{"compound": "BaGe2S5", "space_group": "Cm", "method": "HSEsol", "calculated smallest valence-to-conduction band separation at the same k-point [eV]": 2.68, "ρ_calc [g/cc]": 3.84, "E_compound − E_competing phases [meV/atom]": 38, "experiment": "BaGe2S5 (cubic, Fd-3m): density = 3.55 g/cm³ (calculated from X-ray cell)"}
{"compound": "Na3Fe4O8", "space_group": "C2/m", "method": "r²SCAN+U", "calculated smallest valence-to-conduction band separation at the same k-point [eV]": 0.46}
{"compound": "CsSn", "space_group": "#15", "method": "HSE06 hybrid DFT", "calculated smallest valence-to-conduction band separation at the same k-point [eV]": 1.58}
{"compound": "N2S3O", "space_group": "#9", "method": "HSE06 hybrid DFT", "calculated smallest valence-to-conduction band separation at the same k-point [eV]": 3.17}
{"compound": "KNi2F5", "space_group": "#12", "method": "HSE06 hybrid DFT", "calculated smallest valence-to-conduction band separation at the same k-point [eV]": 6.24}
{"compound": "NaLuO2", "space_group": "#166", "method": "HSE06 hybrid DFT", "calculated smallest valence-to-conduction band separation at the same k-point [eV]": 5.49, "ρ_calc [g/cc]": 7.22, "E_compound − E_competing phases [meV/atom]": -131}
{"compound": "δ-GaSe", "method": "HSE06+D3", "calculated smallest valence-to-conduction band separation at the same k-point [eV]": 1.63, "ρ_calc [g/cc]": 5.21, "E_compound − E_competing phases [meV/atom]": -88, "experiment": "GaSe (P63mc): band gap = 3.5 eV (film, 1 layer, 77 K, scanning tunnelling spectroscopy); GaSe (hexagonal): density = 5.03 g/cm³ (300 K)"}
{"compound": "NiCoO2", "space_group": "#123", "method": "HSE06 hybrid DFT", "calculated smallest valence-to-conduction band separation at the same k-point [eV]": 3.99}